{"compound": "Zr6CuZn", "space_group": "Pm-3", "method": "SevenNet-0 (machine-learned potential)", "shear modulus (Hill average) [GPa]": 17.02, "Young's modulus (Hill average) [GPa]": 48.12, "elastic constant C11 [GPa]": 128.4, "elastic constant C12 [GPa]": 75.48, "elastic constant C44 [GPa]": 12.57}
{"compound": "galena (PbS)", "space_group": "Fm-3m", "system": "+2.4% uniaxial strain along [001]", "method": "r2SCAN", "remark": "without LO-TO splitting", "top optical phonon [cm⁻¹]": 65, "experimental value": "unstrained PbS (Fm-3m): highest zone-centre phonon 65 cm⁻¹ (at 300 K)"}
{"compound": "SnWO5", "space_group": "Pmm2", "system": "P = 4 GPa", "method": "r2SCAN", "longest distance from O to its first shell of neighbours [Å]": 2.120, "change in volume [%]": -2.170}
{"compound": "NaPt3Al", "space_group": "P6/mmm", "system": "uniaxially strained by -1% along [0001]", "method": "PBE", "volume [Å³ per atom]": 17.5}
{"compound": "ordered Ga0.5Al0.5P", "space_group": "P-4m2", "system": "fixed InAlP2 cell", "method": "LDA (VWN)", "hole mass (harmonic mean over directions) [m_e]": 0.190}
{"compound": "hexagonal yttrium oxide", "space_group": "P-3m1", "system": "+3% (11-20) biaxial strain", "method": "PBE", "volume [Å³ per atom]": 14.1, "experimental value": "unstrained Y2O3 (Ia-3): volume 14.90 Å³/atom (295 K, diffraction)"}
{"compound": "NbNi9Zn2", "space_group": "P4/mmm", "method": "rSCAN", "net moment [μB per atom]": 0.18}
{"compound": "ordered Ga1.5Al0.5O3", "space_group": "Cm", "system": "+0.5% (100) biaxial strain", "method": "GFN1-xTB (tight binding)", "volume [Å³ per atom]": 11.1}
{"compound": "GaAlO3", "space_group": "R32", "system": "-1.2% (11-20) biaxial strain", "method": "PBEsol", "energy relative to the unstrained cell [meV/atom]": 3.916, "mean in-plane stress, positive in tension [GPa]": -5.446}
{"compound": "Ag2I3", "space_group": "R-3c", "system": "P = 1.5 GPa", "method": "r2SCAN", "volume [Å³ per atom]": 31.0}
{"compound": "Nb4Cr4CN3", "space_group": "Amm2", "method": "PBEsol", "lattice constant a [Å]": 3.015, "lattice constant b [Å]": 6.028, "lattice constant c [Å]": 14.51, "density [g/cm³]": 7.982, "mean distance to the nearest neighbour [Å]": 2.046, "shortest distance from Nb to its first shell of neighbours [Å]": 2.134}
{"compound": "hexagonal InGaO3", "space_group": "P63/mmc", "method": "PBEsol", "remark": "without LO-TO splitting", "top optical phonon [cm⁻¹]": 648}